Simulation summary

optB88-vdW run on stannite-type CdCu2SnTe4 (remark: doubtful: it includes the strain energy of another functional's geometry) finished: formation energy = -0.19 eV/atom
HSE06 run on As2Mg2O7 [P-1] finished: onset of strong absorption (10 per μm) = 6.413 eV, reflectance at 589 nm = 6.738 %, refractive index at 589 nm = 1.701, extinction coefficient at 589 nm = 0.000, refractive index at 193 nm = 2.025, extinction coefficient at 193 nm = 0.154
HSE06 run on MgTe [P42/mnm], -1% uniaxial strain along [100] finished: onset of strong absorption (10 per μm) = 4.195 eV, reflectance at 589 nm = 15.67 %, refractive index at 589 nm = 2.311, extinction coefficient at 589 nm = 0.000, refractive index at 193 nm = 2.166, extinction coefficient at 193 nm = 2.129
HSE06 run on AuLa3N3 [P4/mmm] finished: lowest optical phonon at the zone centre (negative if imaginary) = 83.96 cm⁻¹
MS0 run on Al3FeIr2 [P4/mmm] finished: density of states within about 0.2 eV of the Fermi level = 0.229 states/eV per atom, largest spin moment on one atom = 0.000 μB
PBEsol run on ordered Ga0.25Al0.75N [P-43m] (remark: doubtful) finished: hole mass (harmonic mean over directions) = 0.628 m_e
WC run on Nb6GaBi [Pm-3] (remark: doubtful: it includes the strain energy of another functional's geometry) finished: formation energy = -0.08 eV/atom
HLE17 run on Pd2Si2Sr [P4/nmm] finished: density of states within about 0.2 eV of the Fermi level = 0.453 states/eV per atom
HSE06 run on cubic CaO3Si perovskite [Pm-3m], uniaxial strain ∥ [001]: -3% finished: volume = 9.0 Å³/atom [lab value: unstrained CaO3Si (P-1): volume = 13.26 Å³/atom (diffraction)]
rMGGAC run on Mg5Pd4Ni [P4/mmm] finished: theoretical band gap = 0.00 eV
PBEsol run on Al2FeMnPt2Ti2 [P-4m2] finished: density of states within about 0.2 eV of the Fermi level = 0.270 states/eV per atom, spin polarisation near the Fermi level = 56.48 %, largest spin moment on one atom = 1.220 μB, magnetocrystalline anisotropy (positive for an easy axis) = -0.053 meV/atom, magnetocrystalline anisotropy per volume (positive for an easy axis) = -0.627 MJ/m³, orbital moment of the most magnetic element = -0.012 μB
SevenNet-l3i5+D3(BJ) (machine-learned potential) run on C8H20AsLiO4 [C2/c], at a pressure of 6 GPa finished: volume = 6.5 Å³/atom